Experiment gives unstrained Pd3Sn (Pm-3m) a volume of 15.61 Å³/atom (diffraction). L12 Pd3Sn (Pm-3m) (+0.75% biaxial strain parallel to (111)) was studied in DFT (r2SCAN), where its mean atomic volume equals 16.1 Å³ per atom. Within GW (G0W0@HSE06), monoclinic Cu2Ga2SO3 (Cm) is found to have a calculated band gap of 1.99 eV. Within DFT (PBEsol), tetragonal InGaAsP (P-4m2) is found to have a calculated lowest direct band-gap energy E_dir of 0.359 eV. SrCa2SSe2 (Immm) was studied in PET-MAD-S 1.6 (machine-learned potential), where its shear modulus (VRH average) equals 34.45 GPa, its E_VRH equals 84.41 GPa, its Poisson's ratio (Hill) equals 0.225, its polycrystalline P-wave velocity equals 5.113 km s⁻¹, its isotropic aggregate VS equals 3.045 km s⁻¹ and its θD^el equals 336.0 K. Within DFT (PBEsol), orthorhombic Mo4Cu3Pt (Cmm2) is found to have a DOS within ~0.2 eV of EF of 0.671 states/eV per atom. Within DFT-LDA, tetragonal NiAuTe (P4/nmm) (remark: doubtful: it includes the strain energy of another functional's geometry) is found to have a ΔEf of 0.09 eV per atom. Within DFT (PBEsol), rhombohedral Cs3Cu3As2 (R-3m) (remark: doubtful) is found to have an ε(0) of 13.6. In the lab, Sb2Se3 (Pnma) shows a volume of 26.92 Å³/atom (diffraction). Within hybrid DFT (HSE06), monoclinic Sb2Se3 (P21/m) is found to have a mean atomic volume of 29.9 Å³ per atom. SrAgIn (Imm2) (-2.25% biaxial strain in the (001) plane) was studied in PET-OMAD-S (machine-learned potential), where its mean atomic volume equals 26.1 Å³ per atom. Experiment gives Au4Sc (I4/m) a formation enthalpy of -286.5 kJ/mol (high-temperature direct synthesis calorimetry). tetragonal Au4Sc (I4/m) was studied in WC (remark: doubtful: it includes the strain energy of another functional's geometry), where its ΔEf equals -0.60 eV per atom. Within PET-OMAD-S (machine-learned potential), triclinic Zn2Hg4Se3S3 (P1) is found to have a softest optical mode frequency at q = 0 (negative if unstable) of 23.79 1/cm. Within DFT (PBEsol), orthorhombic BaCaMg2Au4Sn2 (C222) is found to have a polycrystalline P-wave velocity of 3.220 km s⁻¹, an isotropic aggregate VS of 1.422 km s⁻¹ and a θD^el of 166.2 K. BeZn4Se3Te2 (Imm2) was studied in PET-OMat-S (machine-learned potential) (remark: without LO-TO splitting), where its highest Γ-point phonon frequency equals 471 1/cm. Within r2SCAN+D4, trigonal Se (P3121) (-1% biaxial strain parallel to (10-10)) is found to have a strain energy per atom of 0.801 meV atom⁻¹ and a mean in-plane stress (negative in compression) of -0.450 GPa. tetragonal NbRuNiAl (I-4m2) was studied in RPA@r2SCAN, where its ΔEf equals -0.45 eV per atom. Within PET-OMat-S (machine-learned potential), monoclinic In4Al2NSbAs4 (Pm) is found to have a shear modulus (VRH average) of 26.79 GPa, an E_VRH of 69.11 GPa, a highest Gamma-point phonon wavenumber of the calculated cell of 460.6 1/cm, a ΔH_mix relative to In4Al2NSb5 (Pm) and In4Al2NAs5 (Pm) of 18.00 meV atom⁻¹, a Poisson's ratio (Hill) of 0.290 and a HV (empirical estimate) of 4.045 GPa.